Calculated properties

We ran DFT-r2SCAN on MnCoB (manganese cobalt boride) (P4/mbm) and found that its average volume per atom is 9.4 Å³/atom.
When full-Heusler FeCo2Si is calculated with DFT-r2SCAN, the average volume per atom is 11.0 Å³/atom.
We ran r2SCAN+U on tetragonal lithium manganese(III) oxide (I41/amd) and found that its average volume per atom is 9.2 Å³/atom. Measurements on it find a volume of 9.22 Å³/atom (diffraction).
When the Mn-Ni-Sn compound Mn7NiSn (P3m1) is calculated with DFT-r2SCAN, the average volume per atom is 15.0 Å³/atom.